Computed values

Q: What does HSE06 give for AlAuSe2 [I-42d, No. 122]?
A: The calculated VBM–CBM gap is 1.16 eV.

Task: estimate the r²SCAN+rVV10 result for CrLaBaS4 [I4mm, No. 107].
Answer: mass per unit volume 4.69 g cm⁻³, energy relative to competing phases 38 meV atom⁻¹ and atomisation energy per atom 5.19 eV per atom

Q: What does HSE06 give for RhTeCl [C2/m, No. 12]?
A: The calculated VBM–CBM gap is 1.56 eV.
In the lab, it shows a band gap of 0.7 eV (295 K, transmission EELS excitation onset).

Q: What does linear response in PBEsol give for CuLaSi3 [I4mm, No. 107]?
A: The electron-phonon coupling parameter λ_el-ph is 0.57.

Q: What does r²SCAN+rVV10 give for NiSrGe2 [Cmcm, No. 63]?
A: The net spin moment is 0.00 μB/atom.

Q: What does r²SCAN give for LaPdPb [P-62m]?
A: The phonon-limited resistivity at room temperature along the most conductive direction (r2SCAN) is 38.71 uOhm cm.

Task: estimate the r²SCAN result for GaIn [P4/mmm, No. 123] (no spin).
Answer: V/N 22.1 A^3/atom

Task: estimate the r²SCAN result for TiCoAs [Pnma].
Answer: net spin moment 0.00 μB/atom

Q: What does Boltzmann equation in PET-MAD (on a structure that the potential relaxed and DFT didn't) give for MgPo [F-43m] (temperature: 300)?
A: The MLIP-BTE ⟨κ_lat⟩ at room temperature is 13.40 W m⁻¹ K⁻¹, the maximum directional lattice thermal conductivity κ_lat at room temperature (BTE with MLIP force constants) is 13.40 W m⁻¹ K⁻¹, the lattice thermal conductivity along the least conductive direction at room temperature (BTE, machine-learned potential) is 13.4 W m⁻¹ K⁻¹, the κ_ph anisotropy ratio (max/min, 300 K, MLFF + BTE) is 1.00, the average isotopically pure lattice thermal conductivity at room temperature (BTE, machine-learning potential) is 13.40 W m⁻¹ K⁻¹ and the average phonon linewidth as a percentage of frequency at room temperature from a BTE calculation with a machine learning potential (MLP) is 1.3 %.

Q: What does r²SCAN+rVV10 give for Zr2SiSb3 [P4/nmm, No. 129]?
A: The mass per unit volume is 7.14 g cm⁻³, the energy relative to competing phases is 97 meV atom⁻¹, the atomisation energy per atom is 4.76 eV per atom and the density of states at the Fermi energy is 0.34 per eV per atom.

Q: What does phonons alone in r²SCAN, at 300 K give for YAlSi [Cmcm]?
A: The r2SCAN electron mean free path at room temperature is 13.7 nm.

Q: What does r²SCAN give for YZnSi [P63/mmc]?
A: The formation energy per atom is -0.72 eV per atom.